DFT results

compound	symmetry	case	experimental value	functional	remark	result
ScInAl2O6	R3	-	-	MACE-MPA-0 (machine-learned potential)	without LO-TO splitting	maximum zone-center phonon frequency (no LO-TO splitting) 669 cm-1
AuSbPBr	P3m1	at 2 GPa	-	RPBE	-	computed band gap 0.0 eV
PbSnS2	R-3m	-	-	SevenNet-l3i5 (machine-learned potential)	-	volume 26 Å3/atom
TaNbP2O10	Pm	-	-	PBEsol+U	doubtful	electron effective mass m* 8.24 mₑ
TiTaMo2	P4/mmm	-	-	PBEsol	without LO-TO splitting	maximum zone-center phonon frequency (no LO-TO splitting) 284 cm-1
CuPtCrF6	P-31c	-	-	PBE+U	-	E_form -1.9 eV/atom
ZrTiV2Co4Si4	Pm	-	-	r2SCAN	-	DOS within ~0.4 eV of E_F 0.705 states/eV per atom
InGaPAs	Pmm2	+1.5% biaxial strain in the (001) plane, other dimensions held	-	MACE-MPA-0+D3(BJ) (machine-learned potential)	without LO-TO splitting	maximum zone-center phonon frequency (no LO-TO splitting) 308 cm-1
Y3In3AlGaN8	Cm	+2.4% uniaxial strain along [001], other dimensions held	-	LDA	-	direction-averaged hole mass m_h (harmonic mean) 1.125 mₑ; elastic strain energy 4.169 meV per atom; applied uniaxial stress (σ > 0 for tension) 4.245 GPa
Pd2In	P63/mmc	-	-	revTPSS	-	DOS within ~0.2 eV of E_F 0.365 states/eV per atom
TaMoCuAl5	P4/mmm	-	-	rSCAN	-	DOS within ~0.2 eV of E_F 0.385 states/eV per atom
La4Mn3O10	I4/mmm	-	-	PBE+U	-	E_form -3.1 eV/atom
W2MoVS8	Pmm2	-2% biaxial strain in the (010) plane	-	PBE+D3(BJ)	-	lattice constant a 3.088 angstrom; lattice parameter b 11.98 angstrom; lattice constant c 5.354 angstrom; calculated density 6.461 g/cm³; mean nearest-neighbour distance 2.368 angstrom; min. V–1NN distance 2.332 angstrom
fluorite-type nickel disilicide	-	+1.5% uniaxial strain along [001]	-	GFN1-xTB (tight binding)	without LO-TO splitting	maximum zone-center phonon frequency (no LO-TO splitting) 198 cm-1
HfWSi4	Cmmm	-	-	PBE	-	volume 15 Å3/atom
Na2MnFeF6	P4/mbm	-	-	r2SCAN	-	magnetic moment per atom 0.0 μB per atom
Ga2BAl3N6	P31m	+2% biaxial strain in the (0001) plane, other dimensions held	-	HSE06@PBE	-	computed band gap 4.3 eV
HfTa	P4/mmm	-	-	AM05	without LO-TO splitting	maximum zone-center phonon frequency (no LO-TO splitting) 99 cm-1
Zr2AsN2	I4/mmm	at 2 GPa	-	PET-OMat-S (machine-learned potential)	-	volume 16 Å3/atom
NiPt	P-6m2	+1.2% uniaxial strain along [0001]	-	PET-OMat-S (machine-learned potential)	-	elastic strain energy 1.450 meV per atom; applied uniaxial stress (σ > 0 for tension) 2.875 GPa
zinc(II) sulfide	P63/mmc	-	-	PBE	-	energy per atom referenced to the P63mc structure 239.7 meV per atom
K2Li2TeSe3	P3m1	at 0.5 GPa	-	PBE	-	computed band gap 0.5 eV
Cu	Fm-3m	-	C44 = 75.8 GPa (fcc, single crystal, 298 K), Poisson's ratio = 0.35 (fcc, 293 K), longitudinal speed of sound = 4660 m/s, or 4.66 km/s (ultrasonic), transverse speed of sound = 2.26 km/s (293 K, isotropic solid), Debye temperature = 320 K (approximate, rounded value)	PBEsol	-	single-crystal elastic constant C44 91.08 GPa; Hill-averaged Poisson ratio 0.342; longitudinal wave velocity of the polycrystalline aggregate 5.126 km/s; transverse sound velocity v_t of the polycrystalline aggregate 2.515 km/s; Debye temperature from elastic constants 372.9 K
barium yttrium tantalate	P4/mmm	-2% uniaxial strain along [110]	unstrained Ba2YTaO6 (Fm-3m): band gap = 4.6 eV (powder, diffuse reflectance)	HSE06@PBE	-	computed band gap 4.3 eV
cobalt monoaluminide	P2/m	-	-	r2SCAN	-	magnetic moment per atom 0.3 μB per atom
BiScO3	P4mm	-	BiScO3 (C2): volume = 13.73 Å³/atom (diffraction)	PBE	-	volume 15 Å3/atom
Sn2GeSeTe2	P-3m1	+0.8% biaxial strain in the (0001) plane	-	PBEsol	-	strain component in the direction normal to (0001) -1.208 %
Sr3BaHF7	Amm2	-	-	revPBE+D3(BJ)	-	computed band gap 5.1 eV
NaCuSc2Te4	P4/mmm	-	-	PBE	-	E_form -0.8 eV/atom
Mn3PtAu2Sb3	P3m1	-	-	PET-OMat-S (machine-learned potential)	without LO-TO splitting	maximum zone-center phonon frequency (no LO-TO splitting) 174 cm-1
SiMoN2	R-3m	-	-	PET-OMAD-S (machine-learned potential)	-	lowest Γ-point phonon frequency excluding acoustic modes (imaginary reported as negative) 208.9 cm-1
Na2BaMgP2O8	P-3m1	-	a = 5.305, c = 6.986 Å (X-ray diffraction)	PBEsol	-	lattice constant a 5.323 angstrom; lattice constant c 6.927 angstrom; calculated density 3.884 g/cm³; mean nearest-neighbour distance 1.781 angstrom